First-principles data

tetragonal Ag3VO4 (I-42m) by PBEsol => formation enthalpy -1.0 eV per atom
trigonal CoNiV2P4 (P-3m1) by SevenNet-l3i5 (machine-learned potential) => shear modulus (VRH average) 69.74 GPa, polycrystalline Young's modulus (Hill) 187.0 GPa, elastic constant C11 235.5 GPa, elastic constant C12 134.6 GPa, elastic constant C13 191.6 GPa, elastic constant C33 358.4 GPa
TaNbPd4 (Cmmm) by MACE-MPA-0 (machine-learned potential) => shear modulus (VRH average) 52.80 GPa, polycrystalline Young's modulus (Hill) 146.0 GPa, Poisson's ratio (Voigt–Reuss–Hill average) 0.383, longitudinal wave velocity of the polycrystalline aggregate 4.840 km s⁻¹, speed of sound (shear waves, polycrystal) 2.109 km s⁻¹, Debye temperature derived from elastic moduli 279.6 K
Gd3FeIn (Pm-3m) by PET-OMat-S (machine-learned potential) => wavenumber of the lowest-lying optical phonon at the Brillouin zone centre (negative if imaginary) 44.59 cm^-1
orthorhombic CdSnO2 (Pmm2), at 8 GPa by HISS (remark: doubtful) => directionally averaged hole effective mass (harmonic mean) 0.500 m_e
orthorhombic ordered Hf2.5Zr0.5CP (Amm2), -1.5% biaxial strain in the (100) plane by PBEsol => electronic density of states near the Fermi level (within about 0.2 eV) 0.312 states/eV per atom, E(ε) − E(0) 7.991 meV/atom, average of the two in-plane principal stresses (tension taken as positive) -5.551 GPa
CsMg4PAs2 (P4/mmm) by MACE-MPA-0 (machine-learned potential) => wavenumber of the lowest-lying optical phonon at the Brillouin zone centre (negative if imaginary) 29.15 cm^-1
monoclinic C5FeSe5 (C2/c), +2% biaxial strain in the (100) plane, other dimensions held by DD-RSH-CAM => theoretical Eg 2.8 eV
tetragonal Sc3CoCu2 (P4/mmm) by MACE-MPA-0 (machine-learned potential) => wavenumber of the lowest-lying optical phonon at the Brillouin zone centre (negative if imaginary) 82.11 cm^-1
Mg2CdZnS4 (P3m1), +2.4% biaxial strain in the (0001) plane, other dimensions held by TASK => CBM effective mass 0.33 m_e
cubic TaFeCo4 (F-43m), on the lattice of HfFeCo4 by PBEsol => electronic density of states near the Fermi level (within about 0.2 eV) 1.319 states/eV per atom, degree of spin polarisation around EF -58.13 %, maximum site-projected spin moment 2.663 μ_B
rhombohedral Y3BiO6 (R-3) by PBEsol => static εr 19
cubic CsVN2 (Fd-3m), +1% uniaxial strain along [110] by PET-OMat-S+D3(BJ) (machine-learned potential) => E(ε) − E(0) 0.688 meV/atom, uniaxial stress (tension positive) 1.205 GPa
orthorhombic TaTi3Co12 (Immm), at 3 GPa by r²SCAN (remark: doubtful) => electronic density of states near the Fermi level (within about 0.4 eV) 0.801 states/eV per atom, degree of spin polarisation around EF -66.59 %, maximum site-projected spin moment 1.553 μ_B
AuCl3 (P21/c), +3% shear strain between [001] and [010] by M08-HX => theoretical Eg^dir 5.246 eV, median ħω of optical transitions 11.23 eV
monoclinic ordered Mg0.5Cd0.25Zn0.25Te (Cm) by DSH => theoretical Eg 2.8 eV
tetragonal Y2Ni4AlSi3 (P-4m2) by PBEsol => volume per atom 15 Å³ per atom
tetragonal ordered SrZr0.5Ti0.5O3 (P4/mmm), on the lattice of Ca2ZrTiO6 by PBEsol (remark: doubtful) => CBM effective mass 0.64 m_e
tetragonal Sc4ZrAg (P4/mmm) by MS1 => theoretical Eg 0.0 eV
tetragonal RhSn2 (I4/mcm), +2% biaxial strain in the (001) plane by MACE-MPA-0 (machine-learned potential) => volume per atom 21 Å³ per atom [expt.: unstrained RhSn2 (I4/mcm): volume 19.25 Å³/atom (diffraction)]
orthorhombic RbHg2ScTe4 (I222), +1.5% shear strain between [010] and [100] by MACE-MPA-0 (machine-learned potential) => E(ε) − E(0) 0.258 meV/atom, τ 0.128 GPa
Sc6AsP4Bi (C2/m), on the lattice of Y6AsP4Bi by MGGAC => electronic density of states near the Fermi level (within about 0.4 eV) 0.107 states/eV per atom
tetragonal Ti3VRh4 (I4/mmm) by HISS => electronic density of states near the Fermi level (within about 0.2 eV) 0.456 states/eV per atom, degree of spin polarisation around EF -22.03 %, maximum site-projected spin moment 2.248 μ_B
Cu4In3Bi (C2/c) by r²SCAN => volume per atom 19 Å³ per atom
Ba3SrRh2O8 (P-3m1) by PBEsol => formation enthalpy -1.8 eV per atom
monoclinic Cu4FeSi2S7 (C2) by HSE06 (remark: not the ground state) => mean distance between the iron site and the 4 closest atoms 2.368 Å
rhombohedral La4Zn2In (R-3m) by SG4 => volume per atom 28 Å³ per atom
tetragonal AgHg2AlS4 (I-42m) by PET-OMat-S (machine-learned potential) => elastic constant C44 25.41 GPa, Poisson's ratio (Voigt–Reuss–Hill average) 0.351, longitudinal wave velocity of the polycrystalline aggregate 3.746 km s⁻¹, speed of sound (shear waves, polycrystal) 1.795 km s⁻¹, Debye temperature derived from elastic moduli 207.8 K
tetragonal ordered Mn3Si0.5Ge0.5C (I-42m), +1% biaxial strain in the (001) plane by r²SCAN => volume per atom 12 Å³ per atom
rhombohedral ordered Cd0.4Hg0.6Se (R3m) by PBEsol => volume per atom 29 Å³ per atom
rhombohedral CuSiPS (R3m) by MACE-MPA-0+D3(BJ) (machine-learned potential) => formation enthalpy -0.4 eV per atom
orthorhombic Cd3CaO4 (Cmmm) by HSE06 => unit-cell parameter a 6.678 Å, b lattice parameter 9.467 Å, c 3.368 Å, density 6.885 g/cm³, mean nearest-neighbor separation 2.364 Å, shortest Cd nearest-neighbour distance 2.359 Å